Simulation summary

[r²SCAN] ordered AlP0.8As0.2 (space group I-4m2, tetragonal): ΔE_f = -0.72 eV/atom
[LDA] Zn3HgCd2O6 (space group P3m1, trigonal): ΔE_f = -1.27 eV/atom
[PBEsol] CuIr2Nb (space group P4/mmm, tetragonal): ΔE_f = -0.33 eV/atom
[r²SCAN+D3(BJ)] SnCuIr2 (space group Fm-3m, cubic): ΔE_f = -0.05 eV/atom
[PBEsol] PdNiSc2 (space group P4/mmm, tetragonal): ΔE_f = -0.70 eV/atom
[WC] VWN (space group P3m1, trigonal): ΔE_f = -0.56 eV/atom
[HSE06] Mg2SnTl2Te4 (space group C2/m, monoclinic): ΔE_f = -0.61 eV/atom
[PET-MAD-S 1.6 (machine-learned potential)] AgCu2W (space group P4/mmm, tetragonal): ΔE_f = 0.28 eV/atom
[PBEsol] Ni5Zr (space group Cmmm, orthorhombic): ΔE_f = -0.27 eV/atom; vs measured: Ni5Zr (F-43m): formation enthalpy -209.9 kJ/mol (powder, calorimetry)
[LAK] ordered Cs0.5Rb0.5VN2 (space group F-43m, cubic) (remark: doubtful: it includes the strain energy of another functional's geometry): ΔE_f = -1.00 eV/atom
[r²SCAN] ordered Mg2Si0.5Ge0.5O4 (space group I-4, tetragonal): ΔE_f = -2.75 eV/atom
[LDA] Sc2NiS4 (space group C2/m, monoclinic) (remark: not the ground state; doubtful: it includes the strain energy of another functional's geometry): ΔE_f = -1.47 eV/atom
[LDA] La2AsSe (space group P4/mmm): ΔE_f = -1.84 eV/atom
[N12] Ba5Sb2OTe (space group P4/mmm, tetragonal): ΔE_f = -1.42 eV/atom
[PBEsol] CSi3Ge4 (space group R3m, rhombohedral): ΔE_f = 0.32 eV/atom
[SCAN+rVV10] Al5PAsSb3 (space group R3m) (remark: doubtful: it includes the strain energy of another functional's geometry): ΔE_f = -0.31 eV/atom